Simulation summary

When ordered NbOI<sub>0.5</sub>Br<sub>1.5</sub> (P1) is calculated with rVV10, the lowest zone-center optical phonon frequency (negative if imaginary) is 60.73 cm^-1.
We ran DFT-PBEsol on ordered Ba<sub>1.5</sub>Sr<sub>0.5</sub>Ag<sub>2</sub>Se<sub>3</sub> (Cm) (-1.5% biaxial strain parallel to (100), zero out-of-plane strain) (remark: without LO-TO splitting) and found that its highest Γ-point phonon frequency is 183 cm^-1.
We ran HSE06@PBE on vacancy-ordered double perovskite cesium tellurium iodide and found that its calculated bandgap energy is 1.95 eV. Measurements on it find an optical gap of 1.59 eV (UV-vis reflectance).
When Mg<sub>2</sub>Zn<sub>4</sub>S<sub>5</sub>Se (Pmm2) is calculated with DFT-HSE06, the E<sub>form</sub> is -0.93 eV/atom.